{"compound": "EuNiSi2(001)", "space_group": "Cmcm, orthorhombic", "system": "4.0 Å film", "method": "DFT-r2SCAN", "remark": "not the ground state", "DOS near E_F (about ±0.2 eV) [states/eV per atom]": 0.984, "spin polarization near the Fermi level [%]": 42.76, "highest spin moment of any atom [μB]": 6.894}
{"compound": "scheelite-type LuVO4(101)", "space_group": "I41/a, tetragonal", "system": "9.0 Å film", "method": "r2SCAN+rVV10", "γ_surf [J/m2]": 1.35}
{"compound": "PbSnS2", "space_group": "C2/m, monoclinic", "method": "DFT-r2SCAN", "V/N [Å3/atom]": 25.6}
{"compound": "Ge2PtS2Te2", "space_group": "C2/m, monoclinic", "system": "atomically thin sheet, 1 layer", "method": "HSE06+D3", "E_vac − E_VBM [eV]": 6.23}
{"compound": "ScRhPtSn", "space_group": "I-4m2", "system": "(100) surface, 8.4 Å film", "method": "DFT-r2SCAN", "DOS near E_F (about ±0.2 eV) [states/eV per atom]": 0.611}
{"compound": "Pb3Sn3S4TeSe", "space_group": "Cm", "method": "DFT-r2SCAN", "remark": "doubtful: it includes the strain energy of another functional's geometry", "ΔH_f [eV atom⁻¹]": -0.49}
{"compound": "In10AlGaP12", "space_group": "Cm, monoclinic", "method": "DFT-r2SCAN", "electron band mass [m_e]": 0.10}
{"compound": "La2Zn5Sn", "space_group": "P21/m, monoclinic", "system": "Ba incorporated on the La sublattice (Ba_{La}) (15-fold site), 1 in 8", "method": "r2SCAN+rVV10", "substitution energy E_sub [eV]": 1.38}
{"compound": "ZnGa2GeO6", "space_group": "P-3m1, trigonal", "system": "N incorporated on the O sublattice (N_{O}) (next to 3 Ga), 1 in 24", "method": "DFT-r2SCAN", "net magnetic moment of the simulation cell (spin only) [μB]": 1, "highest spin moment of any atom [μB]": 0.215}
{"compound": "NbPtGe", "space_group": "Pnma", "method": "r2SCAN+SOC", "V/N [Å3/atom]": 16.0}
{"compound": "YAg5", "space_group": "F-43m, cubic", "system": "neutral Ag antisite on the Y site (Ag_{Y}), 24-atom cell, Ag-rich", "method": "vdW-DF-cx", "remark": "doubtful: it includes the strain energy of another functional's geometry", "formation energy E_f [eV]": 1.33}
{"compound": "TaPd3", "system": "(10-10)-oriented film, about 14 Å thick ({10-10} on the underlying hexagonal axes), with Au for the outermost Pd", "method": "DFT-r2SCAN", "E_vac − E_F [eV]": 4.88}
{"compound": "Sr2MgIn7", "space_group": "P-4m2, tetragonal", "system": "neutral native Sr interstitial (Sr_{i}), 40-atom cell", "method": "HISS", "DOS near E_F (about ±0.4 eV) [states/eV per atom]": 0.256}
{"compound": "Ba3NiO4", "space_group": "R-3c, rhombohedral", "system": "Cu incorporated on the Ni sublattice (Cu_{Ni}), 1 in 4", "method": "AK13", "remark": "doubtful", "computed max. energy gap near E_F [eV]": 1.421}
{"compound": "Ta2NbRu2Cu", "space_group": "P4mm", "system": "(110) surface, 8.5 Å film", "method": "r2SCAN+SOC", "remark": "doubtful: it includes the strain energy of another functional's geometry", "γ_surf [J/m2]": 2.26}
{"compound": "Ca2TiSiSe2O12", "space_group": "C2, monoclinic", "method": "DFT-HSE06", "E_mix (ref. CaTiSeO6 and CaSiSeO6, both P312) [meV atom⁻¹]": 5.912}
{"compound": "Sr3PdSn3Bi2", "system": "(10-10) film, about 14 Å thick (on the ordered crystal's own axes), with Ca for the outermost Sr", "method": "DFT-PBEsol", "DOS near E_F (about ±0.2 eV) [states/eV per atom]": 0.338}
{"compound": "MgTiZn2", "space_group": "Fm-3m", "method": "HSE12", "computed E_g [eV]": 0.00}
{"compound": "SrS3", "space_group": "Aea2", "system": "(010) surface, 12.1 Å film", "method": "v2-sregTM", "computed smallest valence-to-conduction band gap at the same k-point [eV]": 1.399}
{"compound": "Sr3GaO", "space_group": "Pm-3m, cubic", "system": "neutral N interstitial (N_{i}), 40-atom cell", "method": "DFT-HSE06", "DOS near E_F (about ±0.4 eV) [states/eV per atom]": 0.523}
{"compound": "InGaO2", "space_group": "R-3m", "system": "(11-20) surface, 9.0 Å film", "method": "DFT-HSE06", "remark": "doubtful: it includes the strain energy of another functional's geometry", "γ_surf [J/m2]": 1.23}
{"compound": "BaAg2VSe3S", "space_group": "P1, triclinic", "method": "DFT-HSE06", "highest spin moment of any atom [μB]": 1.142}
{"compound": "V4AuAlC2", "space_group": "P-6m2", "system": "(11-20) surface, 7.2 Å film", "method": "r2SCAN+SOC", "computed E_g [eV]": 0.00}
{"compound": "Ta", "space_group": "Im-3m", "system": "(311) surface, 5.4 Å film", "method": "DFT (LDA)", "DOS near E_F (about ±0.2 eV) [states/eV per atom]": 1.483}
{"compound": "scheelite-type ScVO4", "space_group": "I41/a", "system": "Ni substituting for Sc, 1 in 10", "lab value": "undoped ScVO4 (I41/amd): optical gap = 3.49 eV (77 K, lowest band of the luminescence excitation spectrum)", "method": "DFT-r2SCAN", "computed max. energy gap near E_F [eV]": 1.153, "computed HOMO-LUMO energy gap ΔE_HL [eV]": 0.221}
{"compound": "HfTiSe2Te2", "space_group": "Cm, monoclinic", "system": "atomically thin sheet, 1 layer", "method": "rVV10", "ΔH_f [eV atom⁻¹]": -0.82}
{"compound": "MgCd2ZnO4", "space_group": "P3m1, trigonal", "system": "neutral Cd vacancy (V_{Cd}) (site 2 of 4), 48-atom cell", "method": "DFT-r2SCAN", "remark": "doubtful: the moment doesn't fit the electron count, so bands are partly filled on this k-mesh", "computed max. energy gap near E_F [eV]": 0.562, "computed HOMO-LUMO energy gap ΔE_HL [eV]": 0.000}
{"compound": "P2Se", "space_group": "P21/m", "system": "Si substituting for P (next to 3 P), 1 in 16", "method": "DFT (LDA)", "remark": "doubtful: it includes the strain energy of another functional's geometry", "substitution energy E_sub [eV]": 0.65}
{"compound": "Ge3As2P", "space_group": "C2/m", "system": "sheet, 1 layer", "method": "PBEsol+D3(BJ)", "remark": "doubtful: it includes the strain energy of another functional's geometry", "ΔH_f [eV atom⁻¹]": 0.16}
{"compound": "ordered Ta0.2Nb0.8Ru(110)", "space_group": "P4/m, tetragonal", "system": "10.1 Å film", "method": "DFT-PBEsol", "DOS near E_F (about ±0.2 eV) [states/eV per atom]": 0.831}
{"compound": "Pd2TlSe3", "space_group": "P-3m1, trigonal", "system": "Cu incorporated on the Pd sublattice (Cu_{Pd}) (6-fold site), 1 in 12", "method": "vdW-DF-C09", "remark": "doubtful: it includes the strain energy of another functional's geometry", "substitution energy E_sub [eV]": 0.87}
{"compound": "Fe8Co4SiGe3", "space_group": "P-43m", "method": "DFT-HSE06", "remark": "doubtful: it includes the strain energy of another functional's geometry", "ΔH_f [eV atom⁻¹]": -0.10}